Calculated properties

We ran DFT-r2SCAN on orthorhombic TbCuAl (space group Imma, No. 74) and found that its atomic volume is 18 Å3/atom.
When orthorhombic NaCuMnO4 (space group Imma, No. 74) is calculated with r2SCAN+U, the atomic volume is 11 Å3/atom.
We ran DFT-r2SCAN on orthorhombic CePtIn2 (space group Cmcm, No. 63) and found that its atomic volume is 23 Å3/atom.
When tetragonal ordered Na0.25Li0.75Cl (space group I-42m, No. 121) is calculated with r2SCANh, the atomic volume is 22 Å3/atom.
We ran DFT-PBE on stumpflite (PtSb) and found that its atomic volume is 21 Å3/atom. In experiments on PtSb (P63/mmc), the volume is 20.10 Å³/atom (diffraction).
We ran DFT-r2SCAN on BaNi2(AsO4)2 (space group R-3) and found that its atomic volume is 13 Å3/atom. Experimentally, it has a volume of 12.82 Å³/atom (diffraction).
When orthorhombic LaZn3 (space group Cmcm, No. 63) is calculated with DFT-PBE, the atomic volume is 21 Å3/atom.
We ran DFT-r2SCAN on hexagonal La3OsIr2Ga3 (space group P-62m, No. 189) and found that its atomic volume is 21 Å3/atom.